Q: What does r2SCAN give for monoclinic InN$_8$ScY$_6$ (space group C2/m)?
A: The calculated smallest direct gap is 1.101 eV.

Task: estimate the LDA result for Cs2Pb2Cl3Br3 (space group Pmmm).
Answer: average electron effective mass 0.19 m0

Q: What does r2SCAN give for trigonal AgCu$_6$In$_5$ (space group P3m1) (at 2 GPa)?
A: The density of states N(E) averaged over approximately E$_F$ ± 0.4 eV is 0.330 states/eV per atom.

Task: estimate the PBE+D3(BJ) result for AlB2P3 (space group P-6m2).
Answer: density of states N(E) averaged over approximately E$_F$ ± 0.4 eV 0.240 states/eV per atom

Q: What does PBEsol give for monoclinic LuS$_7$ScSi$_2$ (space group C2) (at 8 GPa)?
A: The V/N is 19.4 Å³ per atom.

Task: estimate the PBEsol result for trigonal BN$_2$Sc (space group P3m1) (in the InBN$_2$ lattice) (remark: doubtful).
Answer: average electron effective mass 1.17 m0

Q: What does HSE06@PBE give for trigonal CdSeTe$_3$Zn$_3$ (space group P3m1) (at 1.5 GPa)?
A: The calculated smallest direct gap is 1.037 eV.

Task: estimate the r2SCAN result for hexagonal C$_2$NbTa (space group P-6m2).
Answer: density of states N(E) averaged over approximately E$_F$ ± 0.2 eV 0.424 states/eV per atom and mean Fermi speed 6.247 10⁵ m/s

Q: What does MACE-MPA-0 (machine-learned potential) give for MnP-type GeNi ((001)-plane biaxial strain: -2.4%)?
A: The strain energy per atom is 9.224 meV atom⁻¹ and the mean in-plane normal stress in the tension-positive convention is -4.551 GPa.

Task: estimate the SevenNet-0 (machine-learned potential) result for NaCo5O3F5 (space group Cm) (remark: not the ground state).
Answer: B$_0$ 77 GPa

Q: What does rSCAN give for a sheet of Ge2MoCrTe6?
A: The ionization potential is 5.34 eV.

Q: What does PET-OMat-S+D3(BJ) (machine-learned potential) give for beta-P$_4$S$_5$?
A: The V/N is 22.1 Å³ per atom.
In experiments on it, the volume is 23.20 Å³/atom (diffraction).

Q: What does PBE give for tetragonal Ba$_2$O$_6$SbV (space group P4/mmm)?
A: The ΔH$_f$ is -2.28 eV atom⁻¹.

Task: estimate the LDA result for antifluorite GeMg$_2$ (space group Fm-3m).
Answer: V/N 21.1 Å³ per atom

Q: What does PBEsol give for tetragonal CeLaCo2Si2 (cerium lanthanum cobalt silicide) (space group No. 99) ((001)-plane biaxial strain: +0.5%) (remark: doubtful)?
A: The density of states N(E) averaged over approximately E$_F$ ± 0.2 eV is 1.274 states/eV per atom and the DOS spin polarization near E$_F$ is 72.14 %.

Task: estimate the PBEsol result for monoclinic GaInN$_2$ (space group Cm) (-4.5% strain along [001], no Poisson relaxation).
Answer: average electron effective mass 0.08 m0